Simulation summary

compound; space group; case; functional; computed band-gap energy [eV]; observed
tetragonal AlB2N2P; I-4m2, No. 119; -3.6% strain applied along the [100] axis; HSE06@PBE; 1.51; -
Ag; Fm-3m; -; GGA-PBEsol; 0.00; band gap 0 eV (a metal, no gap)
cubic strontium chloride; -; -; GW (G0W0 from LDA); 7.68; band gap 7.5 eV
B1 cesium fluoride; -; -; GLLB-SC; 10.55; band gap 9.9 eV (rocksalt)
wurtzite AlN; P63mc; at 6 GPa; mBJ; 5.57; AlN (adamantine, P63mc) at ambient pressure: band gap 6.2 eV (300 K)
NaCl-type potassium hydride; -; at the lattice parameters of RbH; GW (G0W0 from PBE); 5.96; -
AlBPSb; P3m1; -; HSE06@PBE; 1.24; -
cubic Ag3Rh; Pm-3m, No. 221; -; rSCAN; 0.00; -
cubic Zn4Te3O; P-43m, No. 215; -; GGA-PBE; 0.00; -
WMoC2; P-6m2; -; GGA-PBE; 0.00; band gap 0 eV (hexagonal, a metal, no gap)
ε-TiH2; I4/mmm; -; HSE06+D3(BJ); 0.00; TiH2 (phase not stated): band gap 0 eV (a metal, no gap)
trigonal AlBNP; P3m1, No. 156; -; GW (G0W0 from PBE); 2.11; -
TaNbRu2; P4/mmm; -; r²SCAN+rVV10; 0.00; -
ScInN2; P3m1; -; revTPSS; 1.25; -
tetragonal Mg2ZnO3; I4/mmm, No. 139; (001) plane strained biaxially by +1.5%; GGA-PBE; 2.36; -
rock-salt strontium selenide; Fm-3m, No. 225; -; PBE+D3(BJ); 2.51; optical gap 3.73 eV (NaCl type, 300 K, absorption edge)
rhombohedral octalithium plumbate; R-3, No. 148; -; GLLB-SC; 4.70; -
beta-sodium azide; -; at 10 GPa; r²SCAN; 3.91; -
hexagonal lithium arsenide; P63/mmc, No. 194; -; GGA-PBE; 0.64; -
Ru3Al; Fm-3m; -; r²SCAN; 0.00; -
rock-salt KCl; Fm-3m; -; r²SCAN+D4; 5.88; band gap 8.6 eV (rocksalt, 80 K, direct, Γ15(3/2)-Γ1 interband threshold, optical absorption)
CuAu-ordered GaAlAs2; P-4m2; -; LDA; 1.03; -
SrCd2As2; C2/m; -; HSE06@PBE; 0.88; -
BAs; F-43m; on the lattice of BP; r²SCAN; 1.18; unstrained BAs (zincblende, F-43m): band gap 1.82 eV
hexagonal vanadium nitride; P-6m2, No. 187; at the lattice parameters of TaN; GGA-PBE; 0.00; unstrained VN (NaCl type, Fm-3m): band gap 0 eV (a metal, no gap)
orthorhombic PbGe3O8; Immm, No. 71; -; GGA-PBE; 0.16; -
zinc-blende aluminum arsenide; F-43m, No. 216; -; GGA-PBE; 1.50; band gap 2.16 eV
rhombohedral potassium lanthanum sulfide; R-3m, No. 166; -; WC; 2.55; KLaS2 (R-3m): band gap 3.82 eV (doped, band edge in photoluminescence excitation)
SrPt2; Fd-3m; -; LDA+SOC; 0.00; band gap 0 eV (C15, a metal, no gap)
B3 zinc oxide; -; -; B3LYP; 2.45; band gap 3.27 eV (zinc blende)
α-germanium telluride; -; +1.5% (0001) biaxial strain, out-of-plane dimension fixed; LDA; 0.63; unstrained GeTe (R3m): optical gap 0.8 eV (crystalline, approximate absorption edge, probably Burstein-shifted above the true gap)
B19 Mg0.5Cd0.5; -; -; AM05; 0.00; -